Computed values

According to r²SCAN, CdIn2SiO6 in R3, No. 146 (+1.5% uniaxial strain along [0001]) (remark: doubtful) has a hole effective mass (harmonic mean over directions) of 2.504 mₑ.
According to HISS+SOC, CaTaNO2 in P4mm, No. 99 has a single-crystal elastic constant C33 of 83.91 GPa, a single-crystal elastic constant C44 of 68.15 GPa, a ν_H of 0.280, an aggregate compressional wave velocity V_P of 5.330 km s⁻¹, an aggregate shear-wave velocity V_S of 2.946 km s⁻¹ and a θ_D from the mean sound velocity of 414.3 K.
At the PBEsol+D3(BJ) level, MgLi2PbS4 in I-42m shows a bulk modulus B of 41 GPa.
According to r2SCAN+D3(BJ), WMo3SSe7 in Pm, No. 6 has a formation energy of -0.8 eV per atom.
At the PBEsol level, Mg2CdZn4O7 in R3m, No. 160 shows a calculated energy gap of 0.5 eV.
At the PBEsol level, RuAgF6 in R-3, No. 148 (-2.4% uniaxial strain along [0001]) shows a maximum spin magnetic moment on a single atom of 1.971 Bohr magnetons, a ΔE vs. the undeformed cell of 0.419 meV atom⁻¹ and a uniaxial stress (tension positive) of -0.390 GPa.
According to r2SCAN-L, MoAs2 in Cmc2_1, No. 36 (+2% biaxial strain in the (001) plane, other dimensions held) has a density of states N(E) averaged over approximately E_F ± 0.2 eV of 0.219 states/eV per atom, a ΔE vs. the undeformed cell of 14.02 meV atom⁻¹ and a mean in-plane stress (negative in compression) of 6.202 GPa.
According to HISS, Cs2Rb2Mg4Sb3As in I4mm (on the lattice of Cs2K2Mg4Sb3As) has a calculated minimum direct energy gap of 1.942 eV, a hole effective mass (harmonic mean over directions) of 0.523 mₑ, an isotropic shear modulus μ (Hill approximation) of 14.02 GPa, a Young's modulus E in the Hill approximation of 34.84 GPa, a single-crystal elastic constant C11 of 56.75 GPa and a single-crystal elastic constant C12 of 8.15 GPa.
According to LDA, Sr4Pd3Sn in Pmm2, No. 25 has a density of states N(E) averaged over approximately E_F ± 0.2 eV of 0.560 states/eV per atom.
At the PET-MAD-S 1.6 (machine-learned potential) level, LaRu2Si in Cmcm, No. 63 (at 16 GPa) shows an average volume per atom of 17 Å3/atom.
At the HSE06 level, Ni8Zn in I4/mmm shows a magnetic moment of 0.6 Bohr magnetons per atom.
At the HSE06@PBE level, h-BN in P6_3/mmc, No. 194 (-1.2% uniaxial strain along [1-100]) shows a calculated minimum direct energy gap of 4.886 eV. In experiments on BN (hexagonal (layered), P63/mmc), the smallest direct gap is 6.42 eV (film, 300 K, photocurrent excitation spectroscopy).